Computed values

antiperovskite Co3SnC [Pm-3m], +2.4% biaxial strain in the (001) plane by r²SCAN => magnetization M 0.6 μB/atom
Ca2MgNiO6 [P4/mmm] by GGA-PBEsol => magnetization M 0.3 μB/atom
Tl2OsCl3Br3 [Fmm2], +3.6% equibiaxial strain in (001) by GGA-PBEsol => magnetization M 0.2 μB/atom
BaLaCrO4 [Cmcm] by PBE+U => magnetization M 0.0 μB/atom
HMnO2 [Pmn21] by PBEsol+U (remark: not the ground state) => magnetization M 1.0 μB/atom
Rb2Mn3GeAs4 [C222] by GGA-PBE => magnetization M 0.5 μB/atom
LiPt2CuO6 [R32] by r²SCAN => magnetization M 0.2 μB/atom
Fe2GaSb [P2_1], -1.6% equibiaxial strain in (001) by GGA-PBE => magnetization M 0.6 μB/atom
Gd2CdO4 [I4/mmm], under 4 GPa by GGA-PBEsol => magnetization M 2.0 μB/atom
LaMn2Si2 [I4/mmm], under biaxial strain of +3% in the (001) plane, other dimensions fixed by revPBE => magnetization M 0.7 μB/atom; vs observed: unstrained LaMn2Si2 (ThCr2Si2 type, I4/mmm): saturation moment per atom = 0.616 μB (powder, 4.2 K, at 20 kOe, Faraday method)
CuCoGeO4 [Imma] by PBE+U => magnetization M 0.3 μB/atom
MoVSe4 [P-6m2], -2.25% equibiaxial strain in (0001) by rev-vdW-DF2 => magnetization M 0.1 μB/atom
ilmenite TiFeO3, +3% equibiaxial strain in (0001) by GGA-PBE => magnetization M 0.8 μB/atom
Co6PAs3 [Cmc21] by GGA-PBE => magnetization M 0.1 μB/atom
FePtPdNi [R3m] by GGA-PBEsol => magnetization M 1.0 μB/atom
Nb2Co3Si [P6_3/mmc] by GGA-PBE => magnetization M 0.0 μB/atom
TiTaO4 [P-4m2], under 4 GPa by GGA-PBEsol => magnetization M 0.1 μB/atom
MnFeGe2 [P2_1], uniaxially strained by -1.6% along [100] by DFT-LDA => magnetization M 0.7 μB/atom
FePd [Pm-3m], under 1.5 GPa by GGA-PBEsol (remark: not the ground state) => magnetization M 1.7 μB/atom; vs observed: Fe0.5Pd0.5 (alloy, Fm-3m) at ambient pressure: saturation moment per atom = 1.604 μB
Mn2NiS2Se [P3m1], -1% equibiaxial strain in (11-20) by GGA-PBEsol (remark: doubtful) => magnetization M 1.2 μB/atom
HfMoCl6 [P312], at 3 GPa by PBE+D3(BJ) => magnetization M 0.2 μB/atom
SbFeO3 [R3c], in the ferromagnetic phase by PW91 => magnetization M 0.5 μB/atom
V2CN [P-3m1], spins ferromagnetic by GGA-PBEsol => magnetization M 0.1 μB/atom
MnGaAlS4, atomically thin sheet by GGA-PBEsol => magnetization M 0.6 μB/atom